Simulation summary

Crystal & Symmetry & Case & Functional & Result & experiment \\
\hline
cubic BaCl2 & Fm-3m & - & DFT (PBEsol) & ρ 3.637 g/cm3; average nearest-neighbor distance ⟨d$_{NN}$⟩ 3.137 angstrom; a 7.245 angstrom; average Ba-site bond length (8 nearest neighbors) 3.137 angstrom & a = 7.34 Å (fluorite); BaCl2 (Pnma): density = 3.9 g/cm³ (298 K) \\
intermetallic Ir$_{2}$RhPt & #139 & - & DFT (PBEsol) & ρ 20.04 g/cm3; average nearest-neighbor distance ⟨d$_{NN}$⟩ 2.712 angstrom; a 3.835 angstrom; c-axis lattice parameter 7.690 angstrom; average Ir-site bond length (12 nearest neighbors) 2.714 angstrom & - \\
zinc oxide (ZnO) & #216 & - & DFT (PBEsol) & ρ 5.735 g/cm3; average nearest-neighbor distance ⟨d$_{NN}$⟩ 1.971 angstrom; a 4.551 angstrom; average O-site bond length (4 nearest neighbors) 1.971 angstrom & a = 4.463 Å (zinc blende); ZnO (zincite, P63mc): density = 5.61 g/cm³ \\
CdAg & Pm-3m & - & DFT (PBEsol) & ρ 10.13 g/cm3; average nearest-neighbor distance ⟨d$_{NN}$⟩ 2.862 angstrom; a 3.305 angstrom; average Cd-site bond length (8 nearest neighbors) 2.862 angstrom & a = 3.33 Å (β', B2, phase below 210 °C) \\
WSiAs & #129 & - & r2SCAN meta-GGA & ρ 10.30 g/cm3; average nearest-neighbor distance ⟨d$_{NN}$⟩ 2.565 angstrom; a 3.472 angstrom; c-axis lattice parameter 7.675 angstrom; average W-site bond length (9 nearest neighbors) 2.644 angstrom & - \\
intermetallic Hf$_{2}$Ni & #140 & - & DFT (PBEsol) & ρ 13.33 g/cm3; average nearest-neighbor distance ⟨d$_{NN}$⟩ 2.656 angstrom; a 6.351 angstrom; c-axis lattice parameter 5.137 angstrom; average Ni-site bond length (10 nearest neighbors) 2.674 angstrom & a = 6.405, c = 5.252 Å (diffraction) \\
intermetallic VFeBi & #216 & - & DFT (PBEsol) & ρ 10.44 g/cm3; average nearest-neighbor distance ⟨d$_{NN}$⟩ 2.536 angstrom; a 5.857 angstrom; average Bi-site bond length (4 nearest neighbors) 2.536 angstrom & - \\
BAlN$_{2}$ & #26 & - & DFT (PBEsol) & ρ 3.396 g/cm3; average nearest-neighbor distance ⟨d$_{NN}$⟩ 1.657 angstrom; a 2.817 angstrom; b 5.014 angstrom; c-axis lattice parameter 4.556 angstrom; average B-site bond length (4 nearest neighbors) 1.620 angstrom & - \\
ZrTiN2 & P4/mmm & 1 + 1 superlattice & DFT (PBEsol) & ρ 6.489 g/cm3; average nearest-neighbor distance ⟨d$_{NN}$⟩ 2.197 angstrom; a 3.120 angstrom; c-axis lattice parameter 4.394 angstrom; average nearest-neighbor distance around Zr (CN = 6) 2.203 angstrom; average nearest-neighbor distance around Ti (CN = 6) 2.203 angstrom & - \\
intermetallic NaZn$_{2}$ & #227 & - & DFT (PBEsol) & ρ 4.740 g/cm3; average nearest-neighbor distance ⟨d$_{NN}$⟩ 2.824 angstrom; a 7.553 angstrom; average Zn-site bond length (6 nearest neighbors) 2.670 angstrom & - \\
intermetallic RhAgCu$_{2}$ & #123 & - & DFT (PBEsol) & ρ 10.65 g/cm3; average nearest-neighbor distance ⟨d$_{NN}$⟩ 2.578 angstrom; a 4.284 angstrom; c-axis lattice parameter 2.871 angstrom; average Rh-site bond length (12 nearest neighbors) 2.702 angstrom & - \\
Li & Im-3m & -0.8% biaxial strain in the (001) plane & DFT (PBEsol) & ρ 0.568 g/cm3; average nearest-neighbor distance ⟨d$_{NN}$⟩ 2.977 angstrom; distance from lithium to the closest atom in its first coordination shell 2.977 angstrom; d$_{max}$ from Li to its first coordination shell 2.977 angstrom; perpendicular strain ε$_{⊥}$ along the (001) normal 1.835 % & unstrained Li (Im-3m): density = 0.53 g/cm³ \\
CaSnN2 & R-3m & - & r2SCAN meta-GGA & ρ 4.005 g/cm3; average nearest-neighbor distance ⟨d$_{NN}$⟩ 2.045 angstrom; a 3.808 angstrom; c-axis lattice parameter 18.50 angstrom; average Sn-site bond length (2 nearest neighbors) 1.893 angstrom & - \\
AlB2N3 & Cmc21 & - & DFT (PBEsol) & ρ 3.492 g/cm3; average nearest-neighbor distance ⟨d$_{NN}$⟩ 1.629 angstrom; a 8.276 angstrom; b 4.752 angstrom; c-axis lattice parameter 4.383 angstrom; average nearest-neighbor distance around Al (CN = 4) 1.881 angstrom & - \\
hafnium ruthenium palladium silicide (HfRuPdSi$_{2}$) & #119 & - & DFT (PBEsol) & ρ 9.716 g/cm3; average nearest-neighbor distance ⟨d$_{NN}$⟩ 2.455 angstrom; a 3.901 angstrom; c-axis lattice parameter 9.931 angstrom; average Pd-site bond length (4 nearest neighbors) 2.369 angstrom & - \\
AgCuGa & P3m1 & - & DFT (PBEsol) & ρ 9.080 g/cm3; average nearest-neighbor distance ⟨d$_{NN}$⟩ 2.598 angstrom; a 2.818 angstrom; c-axis lattice parameter 6.411 angstrom; average Ga-site bond length (12 nearest neighbors) 2.749 angstrom & - \\